{"compound": "platinum(IV) oxide", "system": "nanosheet, two layers, parallel, O over O", "method": "HSE06@PBE", "ionization potential [eV]": 8.09}
{"compound": "tungsten disulphide", "system": "nanosheet", "method": "rev-vdW-DF2", "ionization potential [eV]": 5.91}
{"compound": "Ba2F2BrCl", "space_group": "P4mm", "system": "1 + 1 superlattice", "method": "HSE06@PBE", "calculated Eg [eV]": 6.34}
{"compound": "Nb2CO", "space_group": "R-3m", "method": "MACE-MPA-0 (machine-learned potential)", "elastic tensor component C44 [GPa]": 27.69}
{"compound": "tungsten diselenide", "system": "nanosheet", "method": "HSE06 hybrid DFT", "remark": "doubtful: the step to a band edge, which was taken from another method's bands, may not hold here", "electron affinity χ [eV]": 3.28}
{"compound": "niobium disulphide", "system": "nanosheet, two layers, parallel, S over S", "method": "rVV10", "electron work function [eV]": 5.50}
{"compound": "Rh", "space_group": "Fm-3m", "method": "DFT (PBEsol)", "remark": "doubtful", "calculated density [g cm⁻³]": 12.67, "expt.": "density = 12.41 g/cm³ (ccp, 293 K)"}
{"compound": "CsSnBrICl", "space_group": "P4/mmm", "system": "1 + 1 superlattice", "method": "PW91+SOC", "calculated Eg [eV]": 0.21}
{"compound": "germanium(IV) sulfide", "space_group": "Ibam", "method": "MACE-MPA-0+D3(BJ) (machine-learned potential)", "mean atomic volume [A^3/atom]": 25.3, "expt.": "GeS2 (I-42d): volume = 22.88 Å³/atom (diffraction)"}
{"compound": "WMoCSi", "space_group": "P3m1", "method": "r2SCAN meta-GGA", "average DOS within approximately ±0.4 eV of the Fermi level [states/eV per atom]": 0.394}
{"compound": "ordered LiBr0.5Cl0.5", "space_group": "P-3m1", "system": "3 + 3 superlattice", "method": "DFT (PBE)", "mean atomic volume [A^3/atom]": 19.0}
{"compound": "ordered In0.5Ga0.5Sb", "space_group": "P-4m2", "system": "2 + 2 superlattice", "method": "PET-OMat-S (machine-learned potential)", "Debye temperature (elastic) [K]": 207.7}
{"compound": "BiSbTe3", "system": "nanosheet, two layers, parallel, Te over a deeper Te", "method": "PBE+D3(BJ)", "remark": "doubtful", "electron affinity χ [eV]": 4.32}
{"compound": "Sb2SeTe2", "system": "nanosheet, two layers, parallel, Se over Sb", "method": "DFT-LDA", "remark": "doubtful", "electron affinity χ [eV]": 4.36}
{"compound": "PbSb2Te4", "system": "sheet", "method": "HSEsol", "electron affinity χ [eV]": 4.37}
{"compound": "PtAu", "space_group": "Cmme", "system": "4 + 4 superlattice", "method": "DFT (PBEsol)", "average DOS within approximately ±0.4 eV of the Fermi level [states/eV per atom]": 0.710}
{"compound": "Ti2MoWCN", "space_group": "Pmm2", "system": "2 + 2 superlattice", "method": "DFT (PBE)", "average DOS within approximately ±0.4 eV of the Fermi level [states/eV per atom]": 0.721}
{"compound": "CoPtNi", "space_group": "Imm2", "method": "LDA (VWN)", "net magnetization [μB/atom]": 0.92}
{"compound": "ordered BaTe0.5Se0.5", "space_group": "P4/nmm", "system": "2 + 2 superlattice", "method": "DFT (PBEsol)", "mean atomic volume [A^3/atom]": 38.9}
{"compound": "HfSTe", "system": "nanosheet, two layers, turned 180°, Te over S", "method": "PBE+D3(BJ)", "average DOS within approximately ±0.2 eV of the Fermi level [states/eV per atom]": 0.216, "interlayer binding energy of the bilayer [J/m²]": 0.280}
{"compound": "CsInCl3", "space_group": "Fm-3m", "method": "PET-OMAD-S (machine-learned potential)", "formation energy from the elements [eV per atom]": -1.50}
{"compound": "ZrSnSe2S2", "space_group": "Cm", "system": "1 + 1 superlattice", "method": "DFT-LDA", "mean atomic volume [A^3/atom]": 23.0}
{"compound": "Mg3Zn3SSe5", "space_group": "Cm", "system": "2 + 2 superlattice", "method": "DFT (PBE)", "calculated Eg [eV]": 1.64}
{"compound": "TaNbW2Mo2", "space_group": "Amm2", "system": "1 + 1 superlattice", "method": "SevenNet-l3i5 (machine-learned potential)", "formation energy from the elements [eV per atom]": -0.11}